First-principles data

1. ZrMo2Cr in No. 10: PBE min. optical phonon freq. at Γ (imag. as negative) 154.4 cm⁻¹
2. SnGeTi2O8 in Pmmm, +1.6% uniaxial strain along [001], other dimensions held: PBE+U (remark: doubtful: it includes the strain energy of another functional's geometry) elastic strain energy -7.477 meV/atom
3. Na2PdC2 in P-3m1, +2.4% biaxial strain in the (0001) plane: PET-OMat-S (machine-learned potential) elastic strain energy 4.131 meV/atom, average of the two in-plane principal stresses (tension taken as positive) 1.391 GPa
4. YGaAl2N4 in No. 156, fixed ScGaAl2N4 cell: PBE avg. NN distance r_NN 1.922 Å, avg. NN distance at the Y site (4 neighbors) 2.142 Å
5. ordered TaWSe1.5S0.5Te2, 2D sheet: PBE ionization energy 4.98 eV
6. NbReS4 in No. 187: PBE+D3(BJ) cell volume per atom 17.7 Å³/atom
7. B20 PtAl in No. 198: MEAM (force field) bulk modulus K 220 GPa
8. 4H-SiC in P63mc, +2.4% shear strain between [11-20] and [1-100]: PBEsol static dielectric constant κ 10.6; vs observed: unstrained SiC (4H, P63mc): static permittivity = 9.7 (300 K)
9. Cu2SiP2 in No. 47, at a pressure of 5 GPa: r2SCAN first-shell Cu bond distance (max.) 2.589 Å, relative volume variation -4.611 %
10. Gd2Ru3Ga9 in No. 63: PBE+U net spin moment 0.00 μB/atom
11. MnSnCl6 in No. 146, biaxially strained by +3% in the (0001) plane: rev-vdW-DF2 (remark: doubtful) hole effective mass (harmonic mean over directions) 5.138 m₀
12. ordered Hf0.25Zr0.5Ti0.25O2 in No. 3, P2 ordering, 75% unlike pairs: WC (remark: doubtful: it includes the strain energy of another functional's geometry) total energy with respect to the C222 configuration with 100% unlike-atom pairs 0.546 meV/atom
13. ordered PtGe0.5Si0.5 in No. 31: PBE ΔE_f -0.56 eV per atom
14. PbZrO3 in No. 38: HSE06@PBE computed E_gap 3.65 eV
15. K2Ag2SeTe in P4mm, +2.4% uniaxial strain along [001], other dimensions held: PBE (remark: without LO-TO splitting) highest Γ-point phonon frequency 127 cm⁻¹
16. InB2N3 in No. 42: rev-vdW-DF2 cell volume per atom 11.0 Å³/atom
17. V5B2Si in I4/mcm: r2SCAN+rVV10 DOS near E_F (about ±0.4 eV) 0.428 states/eV per atom
18. Ba2YInSe5 in No. 36, biaxially strained by +1.5% in the (001) plane: r2SCAN lattice parameter along the a axis 4.353 Å, lattice constant b 19.28 Å, cell length c 13.24 Å, ρ 5.221 g/cc, avg. NN distance r_NN 2.817 Å, shortest Se–neighbor distance in the first coordination shell 2.529 Å; vs observed: Ba2YInSe5 (Cmc21): a = 4.252, b = 18.74, c = 13.271 Å (153 K, diffraction, on the paper's own axes)
19. ZrSiO4 in No. 18: PBE ΔE_f -2.83 eV per atom; vs observed: ZrSiO4 (phase not stated): formation enthalpy = -2023.8 kJ/mol (298 K)
20. ordered RuNiSi0.5Ge0.5 in No. 156, at a pressure of 2.5 GPa: PBEsol cell volume per atom 12.0 Å³/atom
21. ErYInCd in No. 216: PBEsol ΔE_f -0.50 eV per atom
22. Ni4AlGe in Pmc21: PBE computed gap between occupied and unoccupied bands at the sampled k-points (may overestimate the band gap, reported as 0 below 0.1 eV) 0.00 eV
23. rhombohedral Bi in R-3m, +4.5% shear strain between [1-100] and [0001]: r2SCAN (remark: doubtful: the k-mesh, or the interpolation on it, may be too coarse) DOS near E_F (about ±0.2 eV) 0.046 states/eV per atom
24. Mg4As2S in No. 156, P3m1 ordering, 50% unlike pairs: PET-OMat-S (machine-learned potential) cell volume per atom 27.6 Å³/atom